First-principles data

Zr4N3 (zirconium nitride) (space group I4/mmm), (1 0 0) surface, film thickness 6.8 Å by DFT-PBEsol → specific surface energy 1.68 J m-2
Y3ScO6 (yttrium scandium oxide) (space group R-3), Ir(Sc) (site 1 of 2), sublattice concentration 1/4 by DFT-HSE06 → computed largest energy gap near the Fermi level 4.289 eV, computed gap between the highest occupied and lowest unoccupied levels 4.289 eV
Lu2Ge2O7 (space group C2/m) by DFT-r2SCAN → mean atomic volume 13.7 Å3/atom; vs experiment: Lu2Ge2O7 (P41212): volume = 12.43 Å³/atom (diffraction)
Al5As4In2P3 (space group R3m), S(As) (site 3 of 4), sublattice concentration 1/12 by PET-OMat-S (machine-learned potential) → ΔE_sub -0.24 eV
Ba2TiO4 (space group P21/c), H substituting for O (site 1 of 4), 1 in 16 by mBEEF → net spin magnetic moment per cell 1 μ_B, highest spin moment of any atom 0.552 μ_B
Ga5AlN3As3 (space group P31m) by SCAN → electronic density of states near the Fermi level (within about 0.4 eV) 0.113 states/eV per atom
YMn2Ge2 (yttrium manganese germanide) (space group I4/mmm) by DFT-PBEsol → electronic density of states near the Fermi level (within about 0.4 eV) 0.589 states/eV per atom, electron spin polarization in an energy window around EF -14.54 %, highest spin moment of any atom 2.013 μ_B; vs experiment: ordered moment = 2.23 μB (for Mn, 2 K, neutron powder diffraction)
(11-20)-oriented AlB3N4 surface (space group R3m), film thickness 4.0 Å by DFT-HSE06 → avg. NN distance rNN 1.519 Å, height difference between the highest and lowest nuclei in the film 3.144 Å, shortest interatomic distance 1.441 Å